Computed values

We ran PBE+D3(BJ) on orthorhombic silicon disulfide and found that its ρ_calc is 2.161 g/cm^3, its mean nearest-neighbour distance is 2.145 angstrom, its lattice parameter a is 5.386 angstrom, its lattice parameter b is 9.512 angstrom, its length of lattice vector c is 5.532 angstrom and its S–neighbour distance averaged over the 2 closest atoms is 2.145 angstrom. Experiment gives it a density of 2.02 g/cm³ (orthorhombic) and a = 5.564 Å (structure determination, on the paper's own axes). When a 2D sheet of VPO₃ (bilayer, 180° twist, O on top of O) is calculated with r2SCAN+rVV10 (remark: doubtful: it includes the strain energy of another functional's geometry), the bilayer binding energy is 1.660 J m⁻². We ran DFT-PBEsol on Sn₆SiGe in P4̄m2 (3/3 SL) and found that its atomic volume is 31 Å³ per atom. We ran DFT-PBE on TiCo₂Al in P4/mmm and found that its atomic volume is 12 Å³ per atom. We ran DFT (r2SCAN) on Ag₃Au₃InSn in P6̄m2 (1/1 SL) (remark: doubtful: the average over energy may be far from the value at the Fermi level itself, and can even change the other way) and found that its electronic DOS in a window of about ±0.4 eV centered on the Fermi energy is 0.281 states/eV per atom. When CuPt-ordered InGaSb₂ in R3m is calculated with DFT (r2SCAN), the atomic volume is 32 Å³ per atom. We ran PBE+D3(BJ) on a sheet of InGaS2 (remark: doubtful) and found that its E_vac − E_VBM is 6.2 eV. We ran HSE06@PBE on a 2D sheet of hafnium disulphide (bilayer, parallel stacking, S over S) and found that its theoretical bandgap energy is 2.0 eV. We ran PET-OMAD-S (machine-learned potential) on CsKSn2P2 in P3m1 (1 + 1 superlattice) and found that its formation energy is -0.4 eV atom⁻¹. We ran DFT (LDA) on a 2D sheet of BiSbTe₃ (bilayer, 180° twist, Te above subsurface Te) (remark: doubtful) and found that its E_vac − E_CBM is 4.6 eV. We ran DFT-PBEsol on AuCuPd in P2/c (2/2 SL) and found that its Pd–neighbour distance averaged over the 12 closest atoms is 2.740 angstrom and its Cu–neighbour distance averaged over the 12 closest atoms is 2.712 angstrom. We ran revPBE on VGeO₄ in Cmmm (1/1 SL) and found that its theoretical bandgap energy is 0.0 eV. We ran DFT (LDA) on sodium tetraiodoindate in P3m1 (remark: doubtful: it includes the strain energy of another functional's geometry) and found that its formation energy is -0.9 eV atom⁻¹. When NbN in I41md is calculated with DFT-PBEsol, the theoretical bandgap energy is 0.2 eV. Measurements on NbN (δ, cubic, Fm-3m) find a band gap of 0 eV (a metal, no gap). When AgCuSn in I4/mmm is calculated with DFT-PBEsol, the electronic DOS in a window of about ±0.4 eV centered on the Fermi energy is 0.332 states/eV per atom. We ran DFT-PBE on PdPtBiSn in P-6m2 (4 + 4 superlattice) and found that its formation energy is -0.4 eV atom⁻¹. When CoNiPtCu₃ in P3m1 (1/1 SL) is calculated with EAM (force field), the elastic tensor component C44 is 45.03 GPa, the highest Γ-point phonon frequency of the simulation cell is 295.3 cm^-1, the polycrystalline Poisson's ratio ν (Hill average) is 0.343, the polycrystalline P-wave velocity is 4.315 km/s, the polycrystalline transverse sound velocity is 2.112 km/s and the elastic Debye temperature θD is 309.2 K. When TaNbSi₂C₄ in P3m1 (2/2 SL) is calculated with DFT-PBEsol, the atomic volume is 12 Å³ per atom. We ran DFT-PBEsol on InAl3P4 in Amm2 and found that its direction-averaged hole mass mh (harmonic mean) is 0.297 m₀. We ran DFT-PBEsol on cadmium germanium nitride in P3m1 and found that its formation energy is 0.2 eV atom⁻¹. When CuAgPdSn in P2₁ (2/2 SL) is calculated with DFT-PBEsol, the formation energy is -0.2 eV atom⁻¹. When WMoS₄ in P6̄m2 is calculated with PBE0@PBE, the theoretical bandgap energy is 1.9 eV. Measurements on WMoS4 (alloy, P63/mmc) find a band gap of 1.4 eV (photoluminescence at ambient conditions). When TaSbNb2C2S2 in Pmn21 (2 + 2 superlattice) is calculated with DFT-PBEsol, the Sb–neighbour distance averaged over the 6 closest atoms is 2.609 angstrom. When BaSrF4 in P4/mmm (1 + 1 superlattice) is calculated with hybrid DFT (HSE06), the theoretical bandgap energy is 8.4 eV.